Calculated properties

At the rev-vdW-DF2 level, TcF6 (space group P-31m) shows a V/N of 13.7 Å³ per atom.
According to DFT (r2SCAN), rhombohedral MoTi3Si4C8 (space group R3m, No. 160) (at 1.5 GPa) has a V/N of 11.6 Å³ per atom.
According to MACE-MPA-0+D3(BJ) (machine-learned potential), trigonal cadmium aluminum tin oxide (CdAl2SnO6) (space group P-3m1, No. 164) (+1% biaxial strain in the (0001) plane) has a V/N of 11.6 Å³ per atom.
At the DFT-PBEsol level, orthorhombic scandium palladium germanide (Sc2Pd2Ge3) (space group Cmcm, No. 63) shows a V/N of 17.2 Å³ per atom.
At the TM level, Ta3Au2 (space group I4/mmm) shows a V/N of 17.4 Å³ per atom.
According to hybrid DFT (HSE06), monoclinic ruthenium iron phosphide (RuFeP4) (space group P2/m, No. 10) (+1% biaxial strain in the (001) plane) has a V/N of 13.5 Å³ per atom.
According to hybrid DFT (HSE06), orthorhombic zirconium palladium silicide (ZrPdSi) (space group Pnma, No. 62) (+1.5% biaxial strain in the (001) plane) has a V/N of 16.6 Å³ per atom.
At the hybrid DFT (HSE06) level, chalcopyrite zinc silicon arsenide (+1.2% uniaxial strain along [001]) shows a V/N of 21.7 Å³ per atom.
At the DFT-PBEsol level, rhombohedral intermetallic MnAg4Sn (space group R3m, No. 160) shows a V/N of 18.5 Å³ per atom.
According to DFT-PBEsol, orthorhombic intermetallic V6Cr5Tl (space group Immm, No. 71) has a V/N of 12.8 Å³ per atom.
At the DFT-PBEsol level, cubic intermetallic Ni7Sn (space group Fm-3m, No. 225) (at 3 GPa) shows a V/N of 11.3 Å³ per atom.
At the rVV10 level, monoclinic CBr2OS (space group P2_1/c, No. 14) shows a V/N of 23.5 Å³ per atom.
At the N12 level, tetragonal ordered Cd0.4Hg0.4Zn0.2Se (space group I-4m2, No. 119) shows a V/N of 27.6 Å³ per atom.
According to PET-OMat-S (machine-learned potential), monoclinic thallium cadmium telluride (Tl2CdTe2) (space group P2_1/m, No. 11) has a V/N of 38.0 Å³ per atom.
According to DFT (r2SCAN), trigonal Ge2MgSSe2 (space group P-3m1, No. 164) has a V/N of 21.0 Å³ per atom.
According to DFT (r2SCAN), rhombohedral zirconium tantalum vanadium oxide (ZrTaV2O6) (space group R3, No. 146) has a V/N of 11.5 Å³ per atom.
According to DFT-PBEsol, rock-salt germanium carbide (space group Fm-3m, No. 225) has a V/N of 10.2 Å³ per atom.
According to optB88-vdW, triclinic C23H25NO4 (space group P-1, No. 2) (remark: doubtful: the cell isn't fully relaxed) has a V/N of 9.0 Å³ per atom. Experiment gives it a volume of 9.66 Å³/atom (173 K, diffraction).
At the DFT (r2SCAN) level, TiWNi2Si4 (space group P2/m) shows a V/N of 13.2 Å³ per atom.
According to hybrid DFT (HSE06), orthorhombic ordered Si0.5Ge0.4Sn0.1 (space group Imm2, No. 44) (-1.2% uniaxial strain along [001]) has a V/N of 22.3 Å³ per atom.
According to hybrid DFT (HSE06), tetragonal calcium palladium gallium germanide (CaPdGa2Ge) (space group I4mm, No. 107) has a V/N of 19.2 Å³ per atom.
At the DFT-PBEsol level, monoclinic lanthanum molybdenum carbide (La2Mo2C3) (space group C2/m, No. 12) shows a V/N of 16.0 Å³ per atom.
According to DFT-PBEsol, tetragonal intermetallic CrPd3 (space group I4/mmm, No. 139) (at 10 GPa) has a V/N of 13.4 Å³ per atom.
According to vdW-DF, triclinic calcium zinc oxide (CaZn3O4) (space group P1, No. 1) has a V/N of 14.1 Å³ per atom.
At the SCAN level, CsKNH5 (space group Cm) shows a V/N of 17.8 Å³ per atom.
According to PET-OMat-S (machine-learned potential), orthorhombic CuNa2SbS4 (space group Fmm2, No. 42) has a V/N of 25.0 Å³ per atom.
According to DFT (r2SCAN), CaWO4 (space group I41/a) (+3% uniaxial strain along [001]) has a V/N of 13.3 Å³ per atom. In the lab, unstrained CaWO4 (I41/a) shows a volume of 13.03 Å³/atom (diffraction).
According to MS-PBEl, hexagonal hafnium nitride (space group P6_3/mmc, No. 194) (-0.75% uniaxial strain along [0001]) has a V/N of 11.5 Å³ per atom. Measurements on unstrained HfN (Fm-3m) find a volume of 11.53 Å³/atom (diffraction).
According to PET-OMat-S (machine-learned potential), zinc-blende Si0.5Ge0.5 has a V/N of 22.0 Å³ per atom.
At the PET-OMat-S (machine-learned potential) level, monoclinic CrOF2 (space group C2/c, No. 15) shows a V/N of 12.8 Å³ per atom.
According to r²SCAN+D3(BJ), triclinic C18H10Cl2O2Te2 (space group P-1, No. 2) has a V/N of 12.0 Å³ per atom.
At the r²SCAN+rVV10 level, monoclinic PtHf3S6Se2 (space group C2/m, No. 12) shows a V/N of 22.0 Å³ per atom.